Computed values

triclinic C8H7ClO2Ru [P-1, no. 2], external pressure of 2 GPa
functional: r2SCAN+rVV10
volume: 10.0 Å³ per atom

tetragonal NiRh5Fe2 [I4/mmm, no. 139]
functional: PBEsol
volume: 12.7 Å³ per atom

Chevrel-phase Mo6NpSe8
functional: PBEsol
volume: 19.5 Å³ per atom

PtSeO4 [Cmcm]
functional: PBEsol
volume: 11.7 Å³ per atom

CrBi4Te7 [C2/m], -1.6% biaxial strain in the (010) plane
functional: PBEsol
volume: 31.3 Å³ per atom

cubic Y4P3Bi [Pm-3m, no. 221]
functional: LDA
volume: 23.5 Å³ per atom

cubic BaZrO3 [Pm-3m]
functional: PBEsol
volume: 14.6 Å³ per atom
measured: volume = 14.73 Å³/atom (diffraction)

monoclinic HfHg3Se2Br6 [P2_1/c, no. 14]
functional: PET-OMAD-S (machine-learned potential)
volume: 29.5 Å³ per atom

trigonal CaSrO2 [P-3m1, no. 164], ordered, space group P-3m1, 38% unlike pairs
functional: r²SCAN
volume: 15.3 Å³ per atom

AgBC4N4 [P-43m]
functional: PBEsol
volume: 18.4 Å³ per atom

monoclinic Au3Cu5Co2Fe2 [Cm, no. 8]
functional: EAM (force field)
volume: 13.0 Å³ per atom

tetragonal Pb2HgMgAs4 [I-4, no. 82]
functional: TM
volume: 29.2 Å³ per atom

tetragonal SnZnAgNaS4 [I-4, no. 82]
functional: HSE06
volume: 24.0 Å³ per atom

tetragonal Cd4SnS2Te3 [I4mm, no. 107]
functional: PBEsol
volume: 25.2 Å³ per atom

hexagonal SnNi2Sb [P-6m2, no. 187], ε_biax = +2.25% in the (11-20) plane
functional: LAK
volume: 18.3 Å³ per atom

tetragonal CuIrTi2Hf2 [P4/mmm, no. 123]
functional: PBEsol
volume: 16.5 Å³ per atom